Simulation summary

[DFT-PBEsol] Rb2Au2Hf2PN3 (Fmm2, #42): average volume per atom = 25 Å^3/atom
[DFT-PBE] BaSrRu2O6 (Amm2), +2% uniaxial strain along [100]: average volume per atom = 13 Å^3/atom
[MACE-MPA-0 (machine-learned potential)] CaCoNiBi2 (I-4m2, #119) (remark: doubtful: it relaxed to a cell whose proportions differ from the given one's by over 8%): average volume per atom = 22 Å^3/atom
[PET-OMAD-S (machine-learned potential)] TaNb5C2N4 (C2/m), -0.8% biaxial strain in the (010) plane: average volume per atom = 11 Å^3/atom
[DFT-PBE] jadeite (NaAlSi2O6) (C2/c), -1.5% biaxial strain in the (001) plane: average volume per atom = 10 Å^3/atom [experimental value: unstrained NaAlSi2O6 (C2/c): volume = 10.02 Å³/atom (73 K, diffraction)]
[PET-OMat-S (machine-learned potential)] FePdNi6 (P4/mmm, #123), +1.5% biaxial strain parallel to (001): average volume per atom = 12 Å^3/atom
[SevenNet-0+D3(BJ) (machine-learned potential)] sodium hydrogen selenate (P21/c, #14), +1.2% axial strain in the [001] direction: average volume per atom = 13 Å^3/atom [experimental value: unstrained NaHSeO4 (P21/c): volume = 13.01 Å³/atom (diffraction)]
[DFT-PBE] La4N2S3 (Pnnm): average volume per atom = 24 Å^3/atom
[DFT-PBEsol] gallium arsenide (P63/mmc, #194), at a pressure of 4 GPa: average volume per atom = 18 Å^3/atom [experimental value: GaAs (F-43m) at ambient pressure: volume = 22.59 Å³/atom (diffraction)]
[DFT-r2SCAN] cubic cesium silver indium chloride: average volume per atom = 29 Å^3/atom [experimental value: volume = 28.68 Å³/atom (213 K, diffraction)]
[MACE-MPA-0 (machine-learned potential)] SnGe3Si2N8 (Pm), -1.5% uniaxial strain along [100]: average volume per atom = 13 Å^3/atom
[DFT-PBEsol] FeGeSSe (Pmc21, #26) (remark: not the ground state): average volume per atom = 18 Å^3/atom